At the r2SCAN level, orthorhombic ZrAu3 (Pmmn) (-1.5% biaxial strain in the (010) plane) shows a longest distance from Au to its first shell of neighbours of 3.187 Å and a strain normal to the (010) plane of 2.144 %. According to SevenNet-0 (machine-learned potential), orthorhombic Li2BeSiTe4 (Ama2) has a shear modulus (Hill average) of 8.39 GPa, a Young's modulus (Hill average) of 22.84 GPa, a highest zone-centre vibration of the computed cell of 434.9 cm⁻¹, an energy relative to the I-4 order of 66.92 meV/atom, a Poisson's ratio (Hill average) of 0.362 and a longitudinal speed of sound in a polycrystal of 3.030 km/s. According to DD-r2SCANH, triclinic C6H12P2O8 (P-1) has a calculated band gap of 4.92 eV. At the PET-MAD-S 1.6 (machine-learned potential) level, Y4CNS2 (P2/m) shows a volume of 18.4 Å³/atom. At the HSE06 level, tetragonal MgMoO4 (P4/nbm) shows an onset of strong absorption (10 per μm) of 4.387 eV, a reflectance at 589 nm of 15.73 %, a refractive index at 589 nm of 2.315, an extinction coefficient at 589 nm of 0.000, a refractive index at 193 nm of 2.239 and an extinction coefficient at 193 nm of 1.075. When MgMoO4 (C2/m) is measured, the refractive index is 1.84 (powder, at 589 nm, greatest principal value, grain immersion in white light). At the LAK level, YPt3 (Pm-3m) (on the lattice of YSn3) shows a density of states within about 0.2 eV of the Fermi level of 0.958 states/eV per atom. According to PBEsol, rhombohedral Sc2YS (R-3m) has a density of states within about 0.2 eV of the Fermi level of 1.322 states/eV per atom, a mean Fermi velocity of 1.732 10⁵ m/s, a shear modulus (Hill average) of 27.90 GPa, a Young's modulus (Hill average) of 72.59 GPa, an elastic constant C11 of 108.5 GPa and an elastic constant C12 of 36.92 GPa. According to PBEsol, orthorhombic Mn4OsGe (Cmmm) (remark: doubtful) has an energy of formation of 0.05 eV/atom. At the LDA level, rhombohedral BaCdPCl (R3m) (remark: doubtful: it includes the strain energy of another functional's geometry) shows an energy of formation of -1.19 eV/atom. According to PET-MAD-S 1.6 (machine-learned potential), tetragonal MgZn4S3Se2 (I-4m2) has a volume of 21.4 Å³/atom. At the PBEsol level, hexagonal Ti3Cu2In3 (P-62m) (+0.8% biaxial strain in the (0001) plane) shows a net moment of 0.00 μB/atom. At the SG4 level, monoclinic C18H8N4O2 (C2/m) (remark: doubtful) shows a mean electron mass of 1.64 m_e. According to PBEsol, monoclinic AgVO3 (C2/m) has a median energy of the optical transitions of 4.687 eV. At the LDA level, Ru2FeAl (Fm-3m) (+1.6% biaxial strain in the (110) plane, other dimensions held) (remark: not the ground state) shows an orbital moment of the most magnetic element of 0.084 μB, an energy relative to the unstrained cell of 11.51 meV/atom and a mean in-plane stress, positive in tension of 8.827 GPa. According to HSE06, tetragonal Cs2InH5 (P4/mmm) has a mean electron mass of 0.42 m_e. According to PBEsol, tetragonal Nb3W2 (I4/mmm) has a density of states within about 0.2 eV of the Fermi level of 0.784 states/eV per atom, a shear modulus (Hill average) of 71.13 GPa, a Young's modulus (Hill average) of 193.7 GPa, an elastic constant C11 of 376.3 GPa, an elastic constant C12 of 159.3 GPa and an elastic constant C13 of 164.9 GPa.